Simulation summary

With GGA-PBEsol, we obtain for the Sr2PdAuIn4 (010) surface (No. 38) (film thickness 6.8 Å) an electronic density of states near the Fermi level (within about 0.2 eV) of 0.618 states/eV per atom. Calculations on the ordered InTe0.5Se0.5 (11-20) surface (No. 166) (film thickness 8.5 Å) with WC (remark: doubtful: it includes the strain energy of another functional's geometry) yield a surface energy σ of 0.4 J m-2. With r2SCAN+rVV10, we obtain for the (11-20) surface of TiV2NiSi2 (R-3m) (7.4 Å film) an E_vac − E_F of 4.1 eV. With HSE, we obtain for neutral V_H in RbGaBiH (No. 156) (36 atoms/cell) (remark: doubtful: the moment doesn't fit the electron count, so bands are partly filled on this k-mesh) a calculated maximum bandgap in the neighbourhood of the Fermi energy of 0.202 eV, a calculated energy of the lowest unoccupied state relative to the highest occupied state of 0.000 eV, a M_tot per cell of 0.750 μ_B and a largest atomic spin magnetic moment of 0.146 μ_B. Calculations on tetragonal bismuthyl chloride with r2SCAN+D3(BJ) yield a calculated minimum direct band gap of 3.431 eV. In experiments on it, the smallest direct gap is 3.5 eV (298 K, optical absorption). With r2SCAN+D3(BJ), we obtain for S_I in ScClI2 (No. 12) (6.25% S-doped) a calculated maximum bandgap in the neighbourhood of the Fermi energy of 2.188 eV and a calculated energy of the lowest unoccupied state relative to the highest occupied state of 0.000 eV. With r²SCAN, we obtain for C substituting for P in YCo2P2 (P-3m1) (1 in 12) an electronic density of states near the Fermi level (within about 0.4 eV) of 0.639 states/eV per atom. Calculations on Al_Co in tricobalt nitride (No. 182) (site fraction 1/18) with r²SCAN yield a length of lattice vector a of 4.548 angstrom, a cell length c of 4.295 angstrom, a ⟨d⟩ from the doped site to its 2 NNs of 1.986 angstrom and a relative change in mean atomic volume of 1.386 %. With r²SCAN, we obtain for cubic inverse perovskite Ba3SnN an electronic density of states near the Fermi level (within about 0.4 eV) of 1.169 states/eV per atom. Calculations on a (100)-oriented film of Pd5Ni7 (~12 Å thick ({10-12} of the parent hexagonal lattice), outermost Pd replaced by Pt) with GGA-PBEsol yield an average nearest-neighbor distance ⟨d_NN⟩ of 2.492 angstrom, a separation of the outermost nuclei along the surface normal of 10.27 angstrom and a distance from a substituent to the closest unsubstituted atom of the slab of 2.506 angstrom. Calculations on In_Ga (site 1 of 3) in Ga7Te10 (No. 155) (site fraction 1/14) with DFT-LDA (remark: doubtful: it includes the strain energy of another functional's geometry) yield an energy of substitution of 0.1 eV. With AM05, we obtain for the (100) surface of NiZrP2 (P4/nmm) (3.6 Å film) an E_vac − E_F of 4.2 eV. Calculations on Pb substituting for As (next to 3 Se) in As2SSe2 (P-1) (1 in 12) with rVV10 yield a length of lattice vector a of 3.510 angstrom, a lattice constant b of 9.037 angstrom, a cell length c of 9.350 angstrom, a ⟨d⟩ from the doped site to its 3 NNs of 2.816 angstrom and a relative change in mean atomic volume of 0.383 %. Calculations on a neutral Ru vacancy in RuNiGe4 (Fmmm) (24-atom cell) with GGA-PBEsol yield an electronic density of states near the Fermi level (within about 0.4 eV) of 0.423 states/eV per atom. Calculations on the FrOsF6 (11-20) surface (No. 148) (film thickness 4.0 Å) with r²SCAN yield a largest atomic spin magnetic moment of 1.670 μ_B. With r2SCAN+rVV10, we obtain for Ni_Zn (next to 1 Pd and 2 Zn) in Ba3Pd2Zn4 (No. 12) (site fraction 1/12) an electronic density of states near the Fermi level (within about 0.4 eV) of 0.581 states/eV per atom. With HSE, we obtain for Se_I (site 1 of 3) in ordered Cs0.2Rb0.8I (No. 71) (site fraction 1/15) a length of lattice vector a of 9.187 angstrom, a lattice constant b of 26.53 angstrom, a cell length c of 5.302 angstrom, a ⟨d⟩ from the doped site to its 6 NNs of 3.669 angstrom and a relative change in mean atomic volume of -1.127 %. Calculations on Sb_Ta in B-tantalum(V) oxide (No. 15) (site fraction 1/8) with DFT-LDA (remark: doubtful: it includes the strain energy of another functional's geometry) yield an energy of substitution of 5.2 eV. With HSE, we obtain for the monoclinic indium niobate (001) surface (film thickness 5.1 Å) an E_vac − E_CBM of 3.8 eV. With HSE, we obtain for Ga_Zn (site 4 of 5) in ordered ZnS0.625Se0.375 (No. 25) (site fraction 1/16) a calculated maximum bandgap in the neighbourhood of the Fermi energy of 1.872 eV and a calculated energy of the lowest unoccupied state relative to the highest occupied state of 0.000 eV. With HSE, we obtain for the Ruddlesden-Popper strontium orthotitanate (100) surface (No. 139) (film thickness 3.9 Å) a calculated band-gap energy of 4.0 eV. As measured, Sr2TiO4 (I4/mmm) has an optical gap of 3.46 eV (from a Tauc plot for an indirect gap, at an unstated temperature, by diffuse reflectance, on a powder). With GGA-PBEsol, we obtain for the RuNi (11-20) surface (No. 156) (film thickness 6.6 Å) a surface energy σ of 3.1 J m-2. Calculations on Sr_Y in yttrium tetraboride (No. 127) (site fraction 1/8) with optB86b-vdW yield an electronic density of states near the Fermi level (within about 0.4 eV) of 0.126 states/eV per atom. With GGA-PBEsol, we obtain for Mn substituting for Ti (site 2 of 2) in D024 TiPd3 (P63/mmc) (1 in 12) an energy of substitution of 1.4 eV.